With HSEsol, we obtain for NaYbS2 (R-3m) a lattice constant a of 3.888 Å and a lattice constant c of 19.622 Å. When it is measured, a = 3.91, c = 20 Å (diffraction). With DFT (PBEsol), we obtain for orthorhombic perovskite NdGaO3 a lattice constant a of 5.530 Å, a lattice constant b of 7.703 Å and a lattice constant c of 5.411 Å. In experiments on it, a = 3.841 Å (perovskite, pseudocubic lattice parameter, on the paper's own axes). With r2SCAN+rVV10, we obtain for AgAuTe4 (P2/c) a lattice constant a of 8.928 Å, a lattice constant b of 4.510 Å, a lattice constant c of 10.204 Å and a cell angle β of 124.06 degrees. In the lab, AgAuTe4 (P2/c) shows b = 4.478 Å (X-ray structure refinement, on the paper's own axes). With revPBE+D3, we obtain for Eu (Im-3m) a lattice constant a of 4.283 Å.